La5In3Br (P63/mcm): calculated and measured properties

Volume. Calculations give 31.73 Å³/atom with r2SCAN+rVV10 and 32.36 Å³/atom with r2SCAN. In the lab it is 31.74 Å³/atom (293 K, diffraction).